Simulation summary

Compound  Space group  Case  Theory  Theoretical smallest direct gap [eV]  lab value
trigonal Ga5Al3Se6S2  P3m1  +2% biaxial strain in the (0001) plane, other dimensions held  HSE06@PBE  1.378  -
monoclinic HfZrO4 (HZO)  Pc  at 8 GPa  HSE06@PBE  6.157  -
orthorhombic Zr2SiGeO8  Imm2  -  LDA  2.262  -
rhombohedral SrHfO3 (strontium hafnate)  R3m  at 5 GPa  LDA  3.879  SrHfO3 (Pnma): band gap 6.1 eV (film, spectroscopic ellipsometry)